DFT results

The hydrogen interstitial (Hᵢ) in CuGeAsS (R3m) was studied in a hydrogen-like model (on r2SCAN's band mass) (remark: a hydrogen-like estimate), where its donor transition level below the conduction band minimum equals 0.02 eV and its depth of the defect's deepest level from the nearer band edge equals 0.02 eV.
Within DFT-r2SCAN, a (101)-oriented surface of PdSe (P4₂/mmc) is found to have a work function φ of 5.40 eV.
AgMo3O10 (P2/c) was studied in r2SCAN+U, where its average volume per atom equals 13.7 Å^3/atom.
Tl4S3 (Pnma) was studied in DFT-r2SCAN, where its crystal density equals 7.32 g/cm³, its decomposition energy ΔEd (compound minus competing phases) equals 18 meV per atom and its cohesive energy (E_coh) equals 2.82 eV atom⁻¹. As measured, Tl4S3 (monoclinic, P21/c) has a density of 7.8 g/cm³.
Mg2IrSi (P63/mmc) was studied in DFT-r2SCAN, where its magnetic moment per atom equals 0.00 μB/atom.
Within DFT-r2SCAN, a (10-12)-oriented surface of Co₃Al₂Si (P-3m1) is found to have a surface energy per unit area of 2.08 J/m^2.
Within r2SCAN+U, at the ground state's structure, BaLuGaSe₄ (Pnma) is found to have an estimated EC − E_5d(Ce³⁺) of 0.09 eV.
Within DFT-r2SCAN, a (010)-oriented surface of Ga₄As₂O₉ (Pbam) is found to have an ionization energy of 6.70 eV.
BaMgSi (P4/nmm) was studied in r2SCAN+rVV10, where its average volume per atom equals 28.0 Å^3/atom. In experiments on BaMgSi (P4/nmm), the volume is 27.88 Å³/atom (diffraction).
Within DFT-HSE06, Rb₂PrTe₂Br (P-3m1) (remark: 4f levels left out) is found to have a calculated direct gap Eg^dir of 2.90 eV.
Within r2SCAN+rVV10, Cs₃In₄B₄N₄ (P-6m2) is found to have a calculated band gap Eg of 0.00 eV.
Within DFT-HSE06, seifertite (SiO2) (Pbcn) is found to have a calculated band gap Eg of 7.85 eV. Experiment gives SiO2 (phase not stated) a band gap of 9.0 eV (indirect).
Ta₃Ru (P4/mmm) was studied in DFT-r2SCAN, where its average volume per atom equals 16.8 Å^3/atom.
Within DFT-r2SCAN, Fe₄Co₂GaBi₂ (Cmcm) is found to have a magnetic moment per atom of 1.66 μB/atom.
FeCoP (F-43m) was studied in DFT-r2SCAN, where its average volume per atom equals 12.6 Å^3/atom.
A (110)-oriented surface of Heusler Pd₂ZrAl was studied in DFT-r2SCAN, where its surface energy per unit area equals 1.50 J/m^2.